Computed values

Crystal  Symmetry  System  Method  Remark  Result  measured
Cu3NiCo2  P3m1  -  MGGAC  -  density of states within about 0.2 eV of the Fermi energy 0.550 states/eV per atom; spin polarization P close to the Fermi level -47.19 %; maximum local spin moment 1.958 Bohr magnetons  -
CaYLi2Pb2  P-3m1  -  DFT-r2SCAN  -  density of states within about 0.2 eV of the Fermi energy 0.427 states/eV per atom  -
C4H12Br6O4Ta2  P-1  -  r²SCAN+D3(BJ)  doubtful  harmonic average of the effective mass of holes over crystal directions 5.797 m_e  -
Pt2NiAgCo8  P2/m  -1% uniaxial strain along [010]  HISS  -  density of states within about 0.4 eV of the Fermi energy 0.217 states/eV per atom; spin polarization P close to the Fermi level -28.57 %; maximum local spin moment 2.370 Bohr magnetons  -
Gd2BaSe3  P-3m1  cell parameters taken from BaLa2Se3  PBEsol+SOC  -  total magnetic moment per atom 2.25 μ_B/atom  -
Co3MnLa2P4  P-4m2  -  SCAN+rVV10  -  density of states within about 0.2 eV of the Fermi energy 0.472 states/eV per atom  -
ZnHgMg2S4  R3m  R3m ordering, 30% unlike pairs  DFT-r2SCAN  -  configurational energy relative to the ordered R3m structure containing 20% unlike pairs 0.365 meV/atom  -
ordered Si0.5Ge0.5  P-3m1  -  AM05  without LO-TO splitting  top zone-centre optical mode 478 1/cm  Si0.5Ge0.5 (diamond-type random alloy, Fd-3m): highest zone-centre phonon = 490 cm⁻¹ (film, 300 K, Raman scattering)
ZrLiCsF6  P312  +3% biaxial strain in (0001), no Poisson relaxation  revTPSS  -  theoretical lowest direct bandgap 7.221 eV  -
bromoform (CHBr3)  P63  at 4 GPa  PBE0  -  theoretical lowest direct bandgap 5.570 eV  -
Pd2Pt6In  Imm2  +1.5% biaxial strain in the (100) plane  DFT-r2SCAN  -  theoretical band gap 0.00 eV  -
Cu6Pt  R-3  -  rMS-RPBEl  -  cell volume per atom 12.1 A^3/atom  -
Ca2CoPt3  R-3m  -  DFT-PBEsol  not the ground state  compression modulus 128 GPa  -
C7H10Se5  P1  -  DFT-r2SCAN  -  harmonic average of the effective mass of holes over crystal directions 2.070 m_e  -
ordered PbSe0.5Te0.5  Imma  -  DFT-PBEsol  -  cell volume per atom 30.9 A^3/atom  -
Zn3Cu2Mn3  Immm  -  SevenNet-l3i5 (machine-learned potential)  -  cell volume per atom 13.1 A^3/atom  -
PuH3  P63/mmc  -  PBEsol+SOC  -  total magnetic moment per atom 1.13 μ_B/atom  -
Pd4Au  I4/mmm  -  DFT-r2SCAN  -  elastic modulus C33 203.7 GPa; elastic modulus C44 66.99 GPa; Hill-averaged Poisson ratio 0.396; polycrystalline longitudinal sound velocity 4.155 km s⁻¹; transverse acoustic velocity vT in polycrystalline form 1.723 km s⁻¹; θD from elastic constants 233.1 K  -
PdSe2Br6  P-1  -  r²SCAN+D3(BJ)  -  E_f -0.43 eV atom⁻¹  -
zinc blende GaSb  -  (001) biaxial strain, ε = -2.4%  DFT-PBEsol  without LO-TO splitting  top zone-centre optical mode 230 1/cm  unstrained GaSb (zinc blende, F-43m): highest zone-centre phonon = 225.6 cm⁻¹ (Raman scattering)
CdKRbO2  I4mm  +3% biaxial strain in (001), no Poisson relaxation  DFT (LDA)  -  me* 0.59 m_e  -
Pb3HgSSe3  Pm  on the lattice of Cd3HgSSe3  M06-HF  -  threshold energy for strong absorption (10 per micrometer) 6.058 eV; R(589 nm) 17.84 %; n(589 nm) 2.462; optical extinction coefficient at a wavelength of 589 nm 0.000; n(193 nm) 3.597; optical extinction coefficient at a wavelength of 193 nm 0.287  -
Sn4Zn4Ca2SrBa  C2/m  -  BEEF-vdW  doubtful  density of states within about 0.4 eV of the Fermi energy 0.269 states/eV per atom  -
MnAu9Cu2  P4/mmm  at 5 GPa  DFT-r2SCAN  -  theoretical band gap 0.00 eV  -